Computed values

Crystal	Space group	System	Functional	Remark	Result	measured
LaNiZn	P4/nmm, no. 129	-	DFT-LDA	doubtful: it includes the strain energy of another functional's geometry	enthalpy of formation -0.3 eV/atom	-
MgZnO2	P3m1	-	vdW-DF-cx	-	calculated band gap 1.8 eV	Mg0.5Zn0.5O (alloy): band gap = 4.5 eV (film)
AgCuBr6	P312, no. 149	-	HSE06 hybrid DFT	-	lowest q = 0 optical phonon frequency ν_opt (minus sign if imaginary) -66.74 cm⁻¹	-
SnTiO3	P21/m	-1.2% biaxial strain in the (010) plane	rVV10	-	lowest q = 0 optical phonon frequency ν_opt (minus sign if imaginary) 47.36 cm⁻¹	-
hexagonal Gd2O3	-	under biaxial strain of -1.2% in the (10-10) plane	PET-OMat-S (machine-learned potential)	without LO-TO splitting	maximum zone-center phonon frequency (no LO-TO splitting) 465 cm⁻¹	unstrained Gd2O3 (Ia-3): highest zone-centre phonon = 569 cm⁻¹ (powder, Raman)
KYS2	R-3m, no. 166	under biaxial strain of +1% in the (11-20) plane	PET-OMAD-S (machine-learned potential)	without LO-TO splitting	maximum zone-center phonon frequency (no LO-TO splitting) 265 cm⁻¹	-
HfZrSn	I4mm, no. 107	same cell size and shape as HfNbSn	DFT (PBEsol)	-	phonon contribution to the basal-plane electrical resistivity at 300 K 55.87 micro-ohm cm; phonon-limited electrical resistivity ρc at 300 K 28.99 micro-ohm cm; λ 0.355; electron mean free path (EMFP) at 300 K 6.266 nm	-
GaY2Ag	Fm-3m, no. 225	-	SCAN	-	calculated band gap 0.0 eV	-
NbWTe4	Cm, no. 8	-	BEEF-vdW	-	DOS near EF (about ±0.2 eV) 0.457 states/eV per atom	-
NbCoSi	F-43m, no. 216	uniaxial strain ∥ [111]: +3%	DFT-LDA	-	total energy per atom referenced to zero strain 11.25 meV/atom; axial stress under uniaxial loading (tensile positive) 8.432 GPa	-
Nb3WCN2	Imm2, no. 44	-	HSE06 hybrid DFT	-	calculated band gap 0.0 eV	-
Ag2BiAsO6	C2, no. 5	uniaxial strain ∥ [100]: +1.2%	DFT (PBEsol)	-	atomic volume 14 A^3/atom	-